Simulation summary

Formula	Space group	Case	Method	Remark	Result	lab value
M'-type TaLuO<sub>4</sub>	-	-	DFT (r2SCAN)	-	volume per atom 12.0 Å^3/atom	volume 11.92 Å³/atom (diffraction)
Nb<sub>2</sub>Ti<sub>3</sub>N<sub>5</sub>	R-3m, #166	-	LAK	-	volume per atom 10.3 Å^3/atom	-
Re<sub>8</sub>Ti<sub>3</sub>Zr	P3m1, #156	+4.5% [11-20]/[1-100] shear strain	DFT (r2SCAN)	-	mean nearest-neighbour distance 2.661 angstrom; min. Ti–1NN distance 2.942 angstrom; longest center-to-vertex distance in the Ti coordination polyhedron 3.206 angstrom	-
MoWS<sub>4</sub>	P-3m1, #164	-	rVV10	-	VRH shear modulus G 37.37 GPa; VRH-averaged elastic modulus E 92.51 GPa; C11 216.4 GPa; C12 54.12 GPa; C13 12.94 GPa	-
HfZrCN	P21/m	-	PW91	-	volume per atom 12.5 Å^3/atom	-
Zn<sub>2</sub>CoRhLa<sub>2</sub>	Pnma, #62	-	DFT (PBE)	-	lattice constant a 7.310 angstrom; length of lattice vector b 4.036 angstrom; length of lattice vector c 16.45 angstrom	-
SnFeBa<sub>2</sub>O<sub>6</sub>	Fm-3m, #225	-	PET-OMat-S (machine-learned potential)	-	bulk modulus B<sub>0</sub> 111 GPa	-
CrCaO<sub>4</sub>	I4<sub>1</sub>/amd, #141	-1.5% (001) biaxial strain	revPBE	-	directional harmonic mean hole mass ⟨1/m<sub>h</sub>*⟩⁻¹ 4.956 m_e; energy relative to the unstrained structure 2.229 meV atom⁻¹; mean in-plane stress (negative in compression) -1.659 GPa	-
RhTbSi<sub>3</sub>	I4mm, #107	-1.5% (001) biaxial strain	DFT (PBE)	-	electronic density of states near the Fermi level (within about 0.2 eV) 2.081 states/eV per atom; degree of spin polarisation around E<sub>F</sub> -86.98 %; largest local magnetic moment (spin contribution) 5.709 Bohr magnetons; energy relative to the unstrained structure 34.75 meV atom⁻¹; mean in-plane stress (negative in compression) -2.791 GPa	-
hcp Ni	-	-0.8% (11-20) biaxial strain	CHGNet 0.3.0 (machine-learned potential)	-	lowest optical-branch frequency at the BZ center (negative for an imaginary mode) 153.1 cm-1	-
HfZrCa<sub>2</sub>O<sub>6</sub>	Fm-3m, #225	-	mBJ	-	directional harmonic mean hole mass ⟨1/m<sub>h</sub>*⟩⁻¹ 1.596 m_e	-
GaInN<sub>2</sub>	P3m1, #156	+1.5% (11-20) biaxial strain	GFN1-xTB (tight binding)	-	energy relative to the unstrained structure 3.259 meV atom⁻¹; mean in-plane stress (negative in compression) 2.301 GPa	-
ScB<sub>3</sub>N<sub>4</sub>	Pmm2, #25	P = 1.5 GPa	GFN1-xTB (tight binding)	doubtful: the gap is so narrow that the bands may be crossed or inverted	theoretical minimum direct energy gap 0.049 eV	-
ScMgS<sub>2</sub>I	I-4m2, #119	-	DFT (LDA)	-	directional harmonic mean hole mass ⟨1/m<sub>h</sub>*⟩⁻¹ 0.891 m_e; VRH shear modulus G 10.71 GPa; VRH-averaged elastic modulus E 30.32 GPa; C11 62.79 GPa; C12 56.48 GPa	-
Sn<sub>2</sub>Si<sub>2</sub>CGe<sub>3</sub>	R3m, #160	-	PET-OMat-S (machine-learned potential)	-	volume per atom 22.6 Å^3/atom	-
TiSrO<sub>3</sub>	P4mm, #99	-	TPSS	doubtful	volume per atom 12.1 Å^3/atom	TiSrO3 (Pm-3m): volume 11.91 Å³/atom (diffraction)
MoTaSSe<sub>3</sub>	P3m1, #156	+1% equibiaxial strain in (0001), other strain components zero	PBE+D3(BJ)	-	electronic density of states near the Fermi level (within about 0.2 eV) 0.443 states/eV per atom; energy relative to the unstrained structure 2.611 meV atom⁻¹; mean in-plane stress (negative in compression) 2.214 GPa	-
Zn<sub>6</sub>Hg<sub>2</sub>S<sub>7</sub>Se	P3m1, #156	+2% (11-20) biaxial strain	SevenNet-0 (machine-learned potential)	-	volume per atom 22.7 Å^3/atom	-
PbCo<sub>3</sub>N	Pm-3m, #221	-	DFT (PBEsol)	-	electronic density of states near the Fermi level (within about 0.2 eV) 0.956 states/eV per atom; degree of spin polarisation around E<sub>F</sub> -22.78 %; VRH shear modulus G 72.18 GPa; VRH-averaged elastic modulus E 189.9 GPa; C11 271.6 GPa; C12 122.0 GPa	-
Mg<sub>5</sub>Cd<sub>3</sub>S<sub>8</sub>	P3m1, #156	-	PET-MAD-S 1.6 (machine-learned potential)	-	bulk modulus B<sub>0</sub> 59 GPa	-
SnSi<sub>3</sub>	P3m1, #156	+3.6% strain along the [1-100] axis, no transverse cell relaxation	DFT (LDA)	-	theoretical energy gap 0.00 eV	-
AlInO<sub>3</sub>	Pm-3m, #221	-	SevenNet-l3i5 (machine-learned potential)	without LO-TO splitting	highest-frequency Γ mode without LO–TO splitting 813 cm-1	-
cubic PbCsBr<sub>3</sub>	-	-	GW (G₀W₀@LDA)	-	theoretical minimum direct energy gap 2.620 eV	-
AuAgCs<sub>2</sub>I<sub>3</sub>Cl<sub>3</sub>	Amm2, #38	Amm2 ordering, 67% unlike pairs	r2SCAN0	doubtful: it includes the strain energy of another functional's geometry	energy difference ΔE with respect to the Fmm2 ordered configuration 5.882 meV atom⁻¹	-